{"compound": "GaAlAs2", "space_group": "R-3m", "method": "r²SCAN", "density of states within about 0.2 eV of the Fermi level [states/eV per atom]": 0.478, "mean Fermi velocity [10⁵ m/s]": 7.209}
{"compound": "TiOS", "space_group": "P2_13", "method": "PBEsol", "remark": "without LO-TO splitting", "top optical phonon [cm⁻¹]": 572}
{"compound": "L12 LaSn3", "space_group": "Pm-3m", "method": "PET-OMAD-S (machine-learned potential)", "remark": "without LO-TO splitting", "top optical phonon [cm⁻¹]": 139}
{"compound": "ω-titanium", "system": "+0.5% strain applied along the [1-100] axis", "method": "PBEsol", "theoretical band gap [eV]": 0.0, "experiment": "unstrained Ti (hexagonal): band gap = 0 eV (a metal, no gap)"}
{"compound": "antifluorite Na2Se", "space_group": "Fm-3m", "method": "PET-OMat-S (machine-learned potential)", "volume [Å³ per atom]": 27, "experiment": "volume = 26.31 Å³/atom (diffraction)"}
{"compound": "cadmium selenite", "space_group": "R-3c", "method": "MACE-MPA-0 (machine-learned potential)", "energy of formation [eV per atom]": -0.7, "experiment": "CdSeO3 (phase not stated): formation enthalpy = -137.5 kcal/mol (298 K)"}
{"compound": "TiNbRu2", "space_group": "P4/mmm", "method": "r²SCAN", "density of states within about 0.2 eV of the Fermi level [states/eV per atom]": 0.690, "mean Fermi velocity [10⁵ m/s]": 3.699, "Drude plasma energy (mean over directions) [eV]": 4.695, "Drude plasma energy (in the basal plane) [eV]": 5.051, "Drude plasma energy (along c) [eV]": 3.887, "resistivity times mean free path, ρλ (mean over directions) [10⁻¹⁶ Ω m²]": 10.78}
{"compound": "Cu2RhPt", "space_group": "P4mm", "method": "r²SCAN", "lowest optical phonon at the zone centre (negative if imaginary) [cm⁻¹]": 108.9}
{"compound": "NaCl-type barium monoxide", "method": "LDA", "Poisson's ratio (Hill average)": 0.296, "longitudinal speed of sound in a polycrystal [km/s]": 4.737, "transverse speed of sound in a polycrystal [km/s]": 2.549, "elastic Debye temperature [K]": 310.5, "experiment": "Poisson's ratio = 0.282 (rock salt, 280 K, adiabatic, Hill average of single-crystal constants, ultrasonic pulse), longitudinal speed of sound = 4.489 km/s (rock salt, 280 K, adiabatic, Hill average of single-crystal constants, ultrasonic pulse), transverse speed of sound = 2.476 km/s (rock salt, 296 K, adiabatic, Hill average of single-crystal constants, ultrasonic pulse), Debye temperature = 291 K (NaCl structure, from elastic constants, from measured elastic constants)"}
{"compound": "Na5Li3Te4", "space_group": "P-43m", "method": "PET-OMAD-S (machine-learned potential)", "volume [Å³ per atom]": 29}
{"compound": "AgSn", "space_group": "P-3m1", "system": "at the lattice parameters of AgAl", "method": "PBEsol", "remark": "doubtful", "resistivity from phonons at 300 K (in the basal plane) [μΩ cm]": 3.959, "resistivity from phonons at 300 K (along c) [μΩ cm]": 5.246, "electron-phonon coupling constant λ": 0.416, "electrons' mean free path at 300 K [nm]": 15.96}
{"compound": "beryllium", "space_group": "P6_3/mmc", "method": "PBE", "remark": "without LO-TO splitting", "top optical phonon [cm⁻¹]": 691}
{"compound": "NaCl-type rubidium bromide", "method": "PBE", "bulk modulus [GPa]": 12, "experiment": "bulk modulus = 13 GPa (polycrystal, 298 K)"}
{"compound": "bcc lithium metal", "system": "starting from the I-43d structure", "method": "PBEsol", "bulk modulus [GPa]": 14, "experiment": "bulk modulus = 11.5 GPa (compressibility)"}
{"compound": "CaNi2As2", "space_group": "I4/mmm", "method": "LDA", "energy of formation [eV per atom]": -0.8}
{"compound": "GaAlSb2", "space_group": "C222", "method": "LDA", "density of states within about 0.2 eV of the Fermi level [states/eV per atom]": 0.364, "mean Fermi velocity [10⁵ m/s]": 10.26, "Drude plasma energy (mean over directions) [eV]": 7.240, "resistivity times mean free path, ρλ (mean over directions) [10⁻¹⁶ Ω m²]": 11.44}